Bi2SO6 [Cmce]; DFT (PBEsol); calculated minimum vertical band gap: 1.250 eV
Ca2BiI [R-3m], P2/m order with 50% unlike pairs; DFT (r2SCAN); relative energy vs. R-3m ordering: -0.019 meV/atom
Nb5Se4 [I4/m], under uniaxial strain of -1.5% in the [100] direction; DFT (r2SCAN); cell length c: 3.456 Å; mass per unit volume: 7.625 g cm⁻³; nearest-neighbor distance averaged over all atoms: 2.635 Å; shortest Nb nearest-neighbour distance: 2.594 Å; distance from niobium to the furthest atom in its first coordination sphere: 2.883 Å; average transverse strain: 0.594 % [observed: unstrained Nb5Se4 (Ti5Te4 type, I4/m): a = 9.871, c = 3.453 Å]
Ta3NbMo4 [P4/mmm]; DFT-LDA (remark: doubtful: it includes the strain energy of another functional's geometry); formation energy from the elements: -0.2 eV atom⁻¹
rhodium [Cmcm]; PET-OMat-S (machine-learned potential); E − E_fcc: 105.4 meV/atom
TaMo3SSe7 [Pm]; HSE06+D3(BJ); calculated E_g: 0.0 eV
Sr4AuZn3 [Pmm2]; DFT (PBEsol); K_0: 30 GPa
Ca3Ag3As2Sb [P-62m]; WC; calculated E_g: 0.0 eV
sulfur [Pm-3m]; HISS; volume per atom: 16 Å^3/atom [observed: S (Fddd): volume = 25.76 Å³/atom (298 K, diffraction)]
ordered YIn0.5Ga0.5 [P4/mmm]; DFT (PBEsol); volume per atom: 24 Å^3/atom
Cr3MnSe8 [R-3m], -3% (0001) biaxial strain; r²SCAN-L; magnetic moment: 0.8 μB/atom
Sn3As4 [P-43m], under 2 GPa; DFT-LDA; hole effective mass (harmonic mean over directions): 0.326 mₑ
CrMoB4 [P6/mmm]; MS-PBEl (remark: doubtful); volume per atom: 8 Å^3/atom
TaCu [Pm-3m]; DFT (r2SCAN); lattice parameter along the a axis: 3.097 Å; mass per unit volume: 13.67 g cm⁻³; nearest-neighbor distance averaged over all atoms: 2.682 Å
PdSi3P4 [I-42m]; DFT (r2SCAN) (remark: doubtful); hole effective mass (harmonic mean over directions): 0.280 mₑ
TiMoMn4 [F-43m]; r²SCAN+rVV10 (remark: doubtful: it includes the strain energy of another functional's geometry); formation energy from the elements: 0.1 eV atom⁻¹
Cs2ReF2I4 [I4/mmm]; BEEF-vdW; formation energy from the elements: -1.5 eV atom⁻¹
ScNiBi2 [P4/nmm], under 2 GPa; PET-OMat-S (machine-learned potential); volume per atom: 22 Å^3/atom
ordered In0.375Ga0.5Al0.125N [Pm]; DFT (PBEsol); conduction-band effective mass: 0.11 mₑ
silver pyrosilicate [P2/c]; AM05; calculated E_g: 0.3 eV
YInMn2O7 [Imma]; BLYP; largest on-site spin moment: 2.690 μ_B
ScInS2 [P-3m1]; DFT (PBEsol); volume per atom: 22 Å^3/atom
PbMgSe2 [Pmc2_1]; DFT (PBEsol); conduction-band effective mass: 0.50 mₑ
Ti2Br5Cl [Amm2]; DFT (r2SCAN); calculated E_g: 0.5 eV